Simulation summary

## Cs2AgRhCl6 (Fm-3m), on the lattice of Cs2KRhCl6
DFT (r2SCAN) results
theoretical direct gap E$_{g}$,dir: 0.983 eV

## ZrSe$_{2}$I$_{2}$ (C2/m), (001) in-plane biaxial strain of -1%
r²SCAN+D3(BJ)-ATM results
theoretical direct gap E$_{g}$,dir: 1.443 eV

## Cs$_{2}$Au$_{2}$HfSe$_{3}$S (P1), lattice fixed to that of Cs$_{2}$Ag$_{2}$HfSe$_{3}$S
ωB97X results
theoretical direct gap E$_{g}$,dir: 6.634 eV

## LaThN2I (P21/m), at 3 GPa
hybrid DFT (HSE06) results
theoretical direct gap E$_{g}$,dir: 3.122 eV

## Sn$_{2}$PtS$_{3}$Se$_{3}$ (Cm), (001) in-plane biaxial strain of +1%
hybrid DFT (HSE06) results
theoretical direct gap E$_{g}$,dir: 1.837 eV

## BeLi2Br4 (I-42m)
WC results
theoretical direct gap E$_{g}$,dir: 5.064 eV

## Ga$_{2}$Al$_{2}$P$_{3}$Sb (C2)
DFT-PBEsol results
theoretical direct gap E$_{g}$,dir: 1.009 eV

## Mg$_{2}$Hg$_{2}$Se$_{3}$Te (R3m), lattice fixed to that of Cd$_{2}$Hg$_{2}$Se$_{3}$Te
N12-SX results
theoretical direct gap E$_{g}$,dir: 0.753 eV

## CsCu3Se2 (P-3m1)
DFT (r2SCAN) results
theoretical direct gap E$_{g}$,dir: 1.709 eV

## Li$_{4}$TiS$_{4}$ (I-42m)
hybrid DFT (HSE06) results
theoretical direct gap E$_{g}$,dir: 3.977 eV

## AgSbS (C2/m)
hybrid DFT (HSE06) results
theoretical direct gap E$_{g}$,dir: 0.660 eV

## CdInAlSe$_{4}$ (I-4), lattice fixed to that of MgInAlSe$_{4}$
DFT (r2SCAN) results
theoretical direct gap E$_{g}$,dir: 1.949 eV

## RbMgScCl$_{6}$ (P312)
r²SCAN+rVV10 results
theoretical direct gap E$_{g}$,dir: 4.637 eV

## KSrI3 (Cmcm)
TASK results
theoretical direct gap E$_{g}$,dir: 5.879 eV

## In$_{3}$AlAs$_{4}$ (P3m1), lattice fixed to that of In$_{3}$AlP$_{4}$
hybrid DFT (HSE06) results
theoretical direct gap E$_{g}$,dir: 1.464 eV

## Mg$_{3}$PBr$_{3}$ (Pm)
hybrid DFT (HSE06) results
theoretical direct gap E$_{g}$,dir: 2.878 eV

## TiO$_{2}$ (Pnma)
hybrid DFT (HSE06) results
theoretical direct gap E$_{g}$,dir: 4.069 eV
experiment: TiO2 (anatase, I41/amd): smallest direct gap = 3.98 eV (experiment quoted from earlier work)

## Rb4I3BrF4 (Amm2), +0.5% uniaxial strain along [001]
hybrid DFT (HSE06) results
theoretical direct gap E$_{g}$,dir: 2.799 eV

## In4S2Te3Se (P1), +1% biaxial strain in the (010) plane
hybrid DFT (HSE06) results
theoretical direct gap E$_{g}$,dir: 1.911 eV
energy relative to the unstrained structure: 0.629 meV/atom
average of the two in-plane principal stresses (tension taken as positive): 0.301 GPa

## LuScO$_{2}$S (P4mm)
DFT (r2SCAN) results
theoretical direct gap E$_{g}$,dir: 3.479 eV

## ε-InSe (P-6m2), +1% uniaxial strain along [11-20]
HSE06+D3 results
theoretical direct gap E$_{g}$,dir: 1.142 eV
energy relative to the unstrained structure: 0.542 meV/atom
axial stress under uniaxial loading (tensile positive): 0.581 GPa
experiment: unstrained InSe (P-6m2): band gap = 1.31 eV (4 K, near-band-edge photoluminescence peak)

## PNO (Cc), +2% biaxial strain in the (001) plane
DFT-PBEsol results
theoretical direct gap E$_{g}$,dir: 5.364 eV

## Pb$_{4}$Se$_{2}$STe (Cm), +2% [001] uniaxial strain
HISS+SOC results
remark: doubtful: the k-points may have missed a band edge, or a crossing of bands
theoretical direct gap E$_{g}$,dir: 0.798 eV

## BeHg3S4 (P-43m)
rev-vdW-DF2 results
theoretical direct gap E$_{g}$,dir: 0.511 eV

## Ba2HfSe4 (I4/mmm), +1.5% biaxial strain in the (001) plane, other dimensions held
hybrid DFT (HSE06) results
theoretical direct gap E$_{g}$,dir: 1.437 eV
energy relative to the unstrained structure: 5.300 meV/atom
average of the two in-plane principal stresses (tension taken as positive): 1.740 GPa

## PbGe$_{3}$O$_{8}$ (Cmmm)
MN12-SX results
theoretical direct gap E$_{g}$,dir: 2.080 eV

## FrScSe2 (R-3m)
DFT (r2SCAN) results
theoretical direct gap E$_{g}$,dir: 2.144 eV

## CsBrF$_{2}$ (R-3m)
hybrid DFT (HSE06) results
theoretical direct gap E$_{g}$,dir: 4.896 eV

## GaAl$_{4}$N$_{5}$ (I4/m)
DFT (LDA) results
theoretical direct gap E$_{g}$,dir: 3.654 eV

## α-PtO$_{2}$ (P6$_{3}$mc), (0001) in-plane biaxial strain of -2%
HSE06+D3(BJ) results
theoretical direct gap E$_{g}$,dir: 3.558 eV

## Y2H2O2SeS (Pm), on the lattice of In2H2O2SeS
DD-RSH-CAM results
theoretical direct gap E$_{g}$,dir: 4.242 eV

## InGaZnO$_{4}$ (R3m), +1.5% [1-100] uniaxial strain
DFT (r2SCAN) results
theoretical direct gap E$_{g}$,dir: 1.731 eV
experiment: unstrained InGaZnO4 (R-3m): band gap = 3.27 eV (powder, optical gap)